First-principles data

Formula; Symmetry; Theory; Result; lab value
CrB-type ThPt; -; DFT (PBEsol); "phonon-limited resistivity at 300 K along the best direction 15.62 μΩ cm; ratio of the highest to the lowest resistivity by direction 1.03; phonon-limited resistivity at 77 K by Ziman's formula 3.51 μΩ cm; rise of the phonon-limited resistivity with temperature at 300 K 0.34 % per K; Drude lifetime of the electrons at 300 K 12.2 fs; plasma energy in PBEsol 5.03 eV"; -
tetragonal Ba2Hg; I4/mmm; DFT (r2SCAN); "phonon-limited resistivity at 300 K along the best direction 36.88 μΩ cm; ratio of the highest to the lowest resistivity by direction 1.22; phonon-limited resistivity at 77 K by Ziman's formula in r2SCAN 9.29 μΩ cm; rise of the phonon-limited resistivity with temperature at 300 K in r2SCAN 0.337 % per K; Drude lifetime of the electrons at 300 K in r2SCAN 9.9 fs; plasma energy in r2SCAN 3.56 eV"; -
BaGa4; I4/mmm; DFT (PBEsol); "phonon-limited resistivity at 300 K along the best direction 16.11 μΩ cm; ratio of the highest to the lowest resistivity by direction 1.94; phonon-limited resistivity at 77 K by Ziman's formula 3.57 μΩ cm; rise of the phonon-limited resistivity with temperature at 300 K 0.35 % per K; Drude lifetime of the electrons at 300 K 10.8 fs; plasma energy in PBEsol 4.85 eV"; -
orthorhombic ordered PtCd0.5Zn0.5; Pmmm; DFT (PBEsol); "phonon-limited resistivity at 300 K along the best direction 2.68 μΩ cm; ratio of the highest to the lowest resistivity by direction 1.87; phonon-limited resistivity at 77 K by Ziman's formula 0.73 μΩ cm; rise of the phonon-limited resistivity with temperature at 300 K 0.35 % per K; Drude lifetime of the electrons at 300 K 27.9 fs; plasma energy in PBEsol 6.91 eV"; -
Hf2BTe MAX phase; -; DFT (PBEsol); "phonon-limited resistivity at 300 K along the best direction 26.77 μΩ cm; ratio of the highest to the lowest resistivity by direction 1.08; phonon-limited resistivity at 77 K by Ziman's formula 4.05 μΩ cm; rise of the phonon-limited resistivity with temperature at 300 K 0.40 % per K; Drude lifetime of the electrons at 300 K 9.9 fs; plasma energy in PBEsol 4.24 eV"; -
Zr2CO; R-3m; DFT (PBEsol); "phonon-limited resistivity at 300 K along the best direction 11.92 μΩ cm; ratio of the highest to the lowest resistivity by direction 2.67; phonon-limited resistivity at 77 K by Ziman's formula 1.23 μΩ cm; rise of the phonon-limited resistivity with temperature at 300 K 0.43 % per K; Drude lifetime of the electrons at 300 K 8.9 fs; plasma energy in PBEsol 6.04 eV"; -
orthorhombic CaBi2; Cmcm; DFT (PBEsol); "phonon-limited resistivity at 300 K along the best direction 16.12 μΩ cm; ratio of the highest to the lowest resistivity by direction 7.22; resistivity at 300 K of a square wire 8 nm wide 29.6 μΩ cm"; -
cubic rhenium trioxide; -; DFT (PBEsol); "phonon-limited resistivity at 300 K along the best direction 5.23 μΩ cm; ratio of the highest to the lowest resistivity by direction 1.00; phonon-limited resistivity at 77 K by Ziman's formula 0.29 μΩ cm; rise of the phonon-limited resistivity with temperature at 300 K 0.555 % per K; Drude lifetime of the electrons at 300 K 27.5 fs; plasma energy in PBEsol 5.83 eV"; plasma energy = 5.5 eV (by Drude analysis of optical data, on a bulk sample)
tetragonal LuCdIn2; P4/mmm; DFT (PBEsol); "phonon-limited resistivity at 300 K along the best direction 9.41 μΩ cm; ratio of the highest to the lowest resistivity by direction 1.07; phonon-limited resistivity at 77 K by Ziman's formula 2.02 μΩ cm; rise of the phonon-limited resistivity with temperature at 300 K 0.345 % per K; Drude lifetime of the electrons at 300 K 15.9 fs; plasma energy in PBEsol 5.58 eV"; -
tetragonal Pd5SnP; P4/mmm; DFT (PBEsol); "phonon-limited resistivity at 300 K along the best direction 16.60 μΩ cm; ratio of the highest to the lowest resistivity by direction 1.20; resistivity at 300 K of a square wire 8 nm wide 33.6 μΩ cm"; -
hexagonal SrZnSi; P6_3/mmc; DFT (PBEsol); "phonon-limited resistivity at 300 K along the best direction 42.72 μΩ cm; ratio of the highest to the lowest resistivity by direction 3.99; phonon-limited resistivity at 77 K by Ziman's formula 8.32 μΩ cm; rise of the phonon-limited resistivity with temperature at 300 K 0.37 % per K; Drude lifetime of the electrons at 300 K 18.0 fs; plasma energy in PBEsol 2.19 eV"; -
trigonal Sc2PCl2; P-3m1; DFT (PBEsol); "phonon-limited resistivity at 300 K along the best direction 16.96 μΩ cm; ratio of the highest to the lowest resistivity by direction 137.56; phonon-limited resistivity at 77 K by Ziman's formula 2.74 μΩ cm; rise of the phonon-limited resistivity with temperature at 300 K 0.39 % per K; Drude lifetime of the electrons at 300 K 16.9 fs; plasma energy in PBEsol 3.37 eV"; -
tetragonal Na4MgGe; P4/nmm; DFT (r2SCAN); "phonon-limited resistivity at 300 K along the best direction 13.17 μΩ cm; ratio of the highest to the lowest resistivity by direction 9.23; phonon-limited resistivity at 77 K by Ziman's formula in r2SCAN 3.60 μΩ cm; rise of the phonon-limited resistivity with temperature at 300 K in r2SCAN 0.351 % per K; Drude lifetime of the electrons at 300 K in r2SCAN 18.4 fs; plasma energy in r2SCAN 3.77 eV"; -
trigonal Ti3SnC2; P-3m1; DFT (PBEsol); "phonon-limited resistivity at 300 K along the best direction 13.69 μΩ cm; ratio of the highest to the lowest resistivity by direction 1.96; phonon-limited resistivity at 77 K by Ziman's formula 1.63 μΩ cm; rise of the phonon-limited resistivity with temperature at 300 K 0.43 % per K; Drude lifetime of the electrons at 300 K 17.4 fs; plasma energy in PBEsol 4.15 eV"; -
tetragonal ThNi2Si2; I4/mmm; DFT (PBEsol); "phonon-limited resistivity at 300 K along the best direction 11.67 μΩ cm; ratio of the highest to the lowest resistivity by direction 1.94; resistivity at 300 K of a square wire 8 nm wide 21.2 μΩ cm"; -
tetragonal YbNiPF; P4/nmm; DFT (PBEsol); "phonon-limited resistivity at 300 K along the best direction 22.19 μΩ cm; ratio of the highest to the lowest resistivity by direction 23.19; phonon-limited resistivity at 77 K by Ziman's formula 4.35 μΩ cm; rise of the phonon-limited resistivity with temperature at 300 K 0.38 % per K; Drude lifetime of the electrons at 300 K 14.1 fs; plasma energy in PBEsol 3.26 eV"; -
tetragonal CaNiGeH; P4/nmm; DFT (PBEsol); "phonon-limited resistivity at 300 K along the best direction 16.46 μΩ cm; ratio of the highest to the lowest resistivity by direction 5.35; phonon-limited resistivity at 77 K by Ziman's formula 4.15 μΩ cm; rise of the phonon-limited resistivity with temperature at 300 K 0.36 % per K; Drude lifetime of the electrons at 300 K 11.2 fs; plasma energy in PBEsol 4.40 eV"; -
tetragonal CsZn2Sb2; I4/mmm; DFT (PBEsol); "phonon-limited resistivity at 300 K along the best direction 27.68 μΩ cm; ratio of the highest to the lowest resistivity by direction 58.34; phonon-limited resistivity at 77 K by Ziman's formula 9.57 μΩ cm; rise of the phonon-limited resistivity with temperature at 300 K 0.34 % per K; Drude lifetime of the electrons at 300 K 7.8 fs; plasma energy in PBEsol 3.91 eV"; -
tetragonal TcOsAl2; P4/mmm; DFT (r2SCAN); "phonon-limited resistivity at 300 K along the best direction 16.05 μΩ cm; ratio of the highest to the lowest resistivity by direction 9.98; phonon-limited resistivity at 77 K by Ziman's formula in r2SCAN 2.90 μΩ cm; rise of the phonon-limited resistivity with temperature at 300 K in r2SCAN 0.382 % per K; Drude lifetime of the electrons at 300 K in r2SCAN 14.6 fs; plasma energy in r2SCAN 3.83 eV"; -
tetragonal RbCo2As2; I4/mmm; DFT (PBEsol); "phonon-limited resistivity at 300 K along the best direction 16.89 μΩ cm; ratio of the highest to the lowest resistivity by direction 4.88; phonon-limited resistivity at 77 K by Ziman's formula 3.61 μΩ cm; rise of the phonon-limited resistivity with temperature at 300 K 0.364 % per K; Drude lifetime of the electrons at 300 K 21.7 fs; plasma energy in PBEsol 3.13 eV"; -
rhombohedral RbAgCd4As2; R-3m; DFT (PBEsol); "phonon-limited resistivity at 300 K along the best direction 8.01 μΩ cm; ratio of the highest to the lowest resistivity by direction 76.61; phonon-limited resistivity at 77 K by Ziman's formula 2.56 μΩ cm; rise of the phonon-limited resistivity with temperature at 300 K 0.34 % per K; Drude lifetime of the electrons at 300 K 29.1 fs; plasma energy in PBEsol 3.75 eV"; -
ZrGeSb; P4/nmm; DFT (PBEsol); "phonon-limited resistivity at 300 K along the best direction 14.49 μΩ cm; ratio of the highest to the lowest resistivity by direction 4.33; phonon-limited resistivity at 77 K by Ziman's formula 2.79 μΩ cm; rise of the phonon-limited resistivity with temperature at 300 K 0.37 % per K; Drude lifetime of the electrons at 300 K 13.1 fs; plasma energy in PBEsol 4.39 eV"; -
LiIr; R3m; DFT (r2SCAN); "phonon-limited resistivity at 300 K along the best direction 6.58 μΩ cm; ratio of the highest to the lowest resistivity by direction 694.85; phonon-limited resistivity at 77 K by Ziman's formula in r2SCAN 1.70 μΩ cm; rise of the phonon-limited resistivity with temperature at 300 K in r2SCAN 0.355 % per K; Drude lifetime of the electrons at 300 K in r2SCAN 9.8 fs; plasma energy in r2SCAN 7.13 eV"; -
trigonal Li2Pt; P-3m1; DFT (r2SCAN); "phonon-limited resistivity at 300 K along the best direction 2.77 μΩ cm; ratio of the highest to the lowest resistivity by direction 5.50; phonon-limited resistivity at 77 K by Ziman's formula in r2SCAN 1.07 μΩ cm; rise of the phonon-limited resistivity with temperature at 300 K in r2SCAN 0.371 % per K; Drude lifetime of the electrons at 300 K in r2SCAN 23.0 fs; plasma energy in r2SCAN 5.90 eV"; -
trigonal LaAl2Ge2; P-3m1; DFT (PBEsol); "phonon-limited resistivity at 300 K along the best direction 15.95 μΩ cm; ratio of the highest to the lowest resistivity by direction 5.15; resistivity at 300 K of a square wire 8 nm wide 27.3 μΩ cm"; -
tetragonal CeRhPN; P4/nmm; DFT (r2SCAN); "phonon-limited resistivity at 300 K along the best direction 31.84 μΩ cm; ratio of the highest to the lowest resistivity by direction 19.84; phonon-limited resistivity at 77 K by Ziman's formula in r2SCAN 5.61 μΩ cm; rise of the phonon-limited resistivity with temperature at 300 K in r2SCAN 0.391 % per K; Drude lifetime of the electrons at 300 K in r2SCAN 17.1 fs; plasma energy in r2SCAN 2.48 eV"; -
titanium tin carbide MAX phase; -; DFT (r2SCAN); "phonon-limited resistivity at 300 K along the best direction 11.19 μΩ cm; ratio of the highest to the lowest resistivity by direction 2.50; phonon-limited resistivity at 77 K by Ziman's formula in r2SCAN 1.40 μΩ cm; rise of the phonon-limited resistivity with temperature at 300 K in r2SCAN 0.419 % per K; Drude lifetime of the electrons at 300 K in r2SCAN 16.3 fs; plasma energy in r2SCAN 4.63 eV"; -
tetragonal TaMo; P4/nmm; DFT (PBEsol); "phonon-limited resistivity at 300 K along the best direction 4.97 μΩ cm; ratio of the highest to the lowest resistivity by direction 1.15; resistivity at 300 K of a square wire 8 nm wide 14.4 μΩ cm"; -
hexagonal Y2CI; P6_3/mmc; DFT (PBEsol); "phonon-limited resistivity at 300 K along the best direction 33.73 μΩ cm; ratio of the highest to the lowest resistivity by direction 3.17; phonon-limited resistivity at 77 K by Ziman's formula 5.25 μΩ cm; rise of the phonon-limited resistivity with temperature at 300 K 0.40 % per K; Drude lifetime of the electrons at 300 K 12.5 fs; plasma energy in PBEsol 3.00 eV"; -
LaI2; I4/mmm; DFT (r2SCAN); phonon-limited resistivity at 300 K along the best direction 44.84 μΩ cm; -
tetragonal KGaAl; P4/nmm; DFT (PBEsol); "phonon-limited resistivity at 300 K along the best direction 33.96 μΩ cm; ratio of the highest to the lowest resistivity by direction 6.82; phonon-limited resistivity at 77 K by Ziman's formula 9.67 μΩ cm; rise of the phonon-limited resistivity with temperature at 300 K 0.35 % per K; Drude lifetime of the electrons at 300 K 5.5 fs; plasma energy in PBEsol 4.34 eV"; -
L10 iron platinum; P4/mmm; DFT (PBEsol); "phonon-limited resistivity at 300 K along the best direction 3.66 μΩ cm; mean spin polarisation of a current that phonons alone scatter 78 %; size of the mean spin polarisation of a current that phonons alone scatter 78 %; largest spin polarisation along any direction of a current that phonons alone scatter 80 %"; -